Simulation summary

Within r2SCAN, Th₂NiC₂ (I4/mmm) is found to have a logarithmic average phonon frequency ω_log in r2SCAN of 29.7 meV and a λ⟨ω²⟩ (r2SCAN) of 319 meV².
Mn4Fe3Sb3 (P-3m1) was studied in r2SCAN+rVV10, where its maximum atomic magnetic moment μ_max equals 4.10 μ_B, its μ_0M_s equals 0.15 T, its spin polarization ratio at the Fermi energy (absolute value) equals 21 % and its lowest energy among non-FM spin configurations, referenced to FM equals -34 meV per magnetic atom.
Ba3Nb2Mo2O12 (C2/c) was studied in r2SCAN, where its formation energy from the elements equals -2.85 eV atom⁻¹.
Within r2SCAN, Ca₂AlAsO₆ (Cc) (nonmagnetic calculation) is found to have a formation energy from the elements of -2.68 eV atom⁻¹.
CuZn₃Ti₄N₈ (P1) (double counting: following, bands: pbesol, kelvin: 600) was studied in PBEsol+DMFT at 600 K, where its smaller of the magnetic-ion shares of the valence and conduction band edge states in DMFT, taken as 0 when no gap exists or a wide band sets it equals 0.00 %.
Within r2SCAN+rVV10, Sn₂MoTe₅ (P1̄) is found to have a maximum atomic magnetic moment μ_max of 2.22 μ_B, a μ_0M_s of 0.00 T, a spin polarization ratio at the Fermi energy (absolute value) of 0.00 % and a lowest energy among non-FM spin configurations, referenced to FM of -29 meV per magnetic atom.
Within r2SCAN+U, ZrTi₂O₅ (C2/c) is found to have a density ρ of 4.66 g/cc and an energy relative to competing phases of 50 meV atom⁻¹.
Within r2SCAN, BaSiBi2 (P21) is found to have a density ρ of 6.96 g/cc, an energy relative to competing phases of 155 meV atom⁻¹, a cohesive energy of the solid of 3.26 eV atom⁻¹ and a density of states at the Fermi level of 0.16 per eV per atom.
Within r2SCAN, Ti₃W₂B₄C₃(101̄4) surface (P6̄m2) is found to have a surface energy σ of 2.80 J m⁻².
Measurements on In2Se3 (alpha, 3R rhombohedral, R3m) find a band gap of 1.42 eV (single crystal, UV-vis absorption). indium(III) selenide (Cc) (nonmagnetic calculation) was studied in r2SCAN+rVV10, where its calculated energy band gap equals 1.00 eV.
Within r2SCAN+U, NiPd₂F₆ (P2₁/c) is found to have a cell volume per atom of 12.9 Å³ per atom.
CuMoS2 (P1) was studied in r2SCAN+rVV10, where its calculated E_g^dir equals 0.90 eV.
Measurements on FeO (wüstite, rock-salt, Fm-3m) find a density of 5.5 g/cm³. Within HSE06, iron(II) oxide (P4₂/mmc) is found to have a calculated E_g^dir of 1.79 eV and a density ρ of 4.93 g/cc.
tetragonal molybdenum dioxide was studied in r2SCAN+U, where its modulus of rigidity equals 99 GPa and its Young's modulus of elasticity equals 263 GPa.
Within the RPA on a reaction (on r2SCAN's orbitals), InSe (I4/mcm) is found to have a RPA reaction energy for release of solid Se of 1.06 eV per Se atom.
Within r2SCAN+DMFT at 600 K with a fixed double counting, paramagnetic, LaCrCoSi₂ (P4/nmm) (double counting: fixed, bands: r2scan, kelvin: 600) is found to have a DMFT bandgap E_g in the PM phase of 0.0 eV and a max. long-lived local moment m_z (DMFT, PM phase) of 1.14 μ_B.
Nb₈Fe₁₅Ru (R3̄m) was studied in r2SCAN, where its formation energy from the elements equals -0.03 eV atom⁻¹.
Within constrained RPA (on r2SCAN's bands without spin), ErRu₃O₉ (P3̄m1) (bands: r2scan) is found to have an on-site Coulomb repulsion U in the frontier d bands from constrained RPA of 2.7 eV, a cRPA Hund's coupling J for the frontier d bands of 0.26 eV, a U/W for the frontier d manifold in the constrained random-phase approximation of 1.16 and a ratio of the intersite electron-transfer energy cost to the hopping-induced orbital broadening of 1.23.
Zr2W3B3 (C2/m) was studied in r2SCAN, where its formation energy from the elements equals -0.52 eV atom⁻¹.
Within r2SCAN, SrMoSiO₆ (Pc) is found to have a density ρ of 4.03 g/cc, an energy relative to competing phases of 130 meV atom⁻¹ and a cohesive energy of the solid of 5.96 eV atom⁻¹.
Within r2SCAN+rVV10, MoSiO5 (Pnma) is found to have a density ρ of 3.79 g/cc, an energy relative to competing phases of 69 meV atom⁻¹ and a cohesive energy of the solid of 6.02 eV atom⁻¹.
LaMn₂SiC(041) surface (Cmcm) was studied in r2SCAN, where its work function φ equals 3.23 eV.
Within r2SCAN+U, by a search for non-collinear orders, monoclinic wolframite-type copper tungstate (P2/c) is found to have a M_tot (noncollinear) of 0.00 μB per formula unit.
Within r2SCAN, W2Be2C3 (R-3m) is found to have a density ρ of 11.44 g/cc, an energy relative to competing phases of 10 meV atom⁻¹, a cohesive energy of the solid of 6.84 eV atom⁻¹ and a density of states at the Fermi level of 0.08 per eV per atom.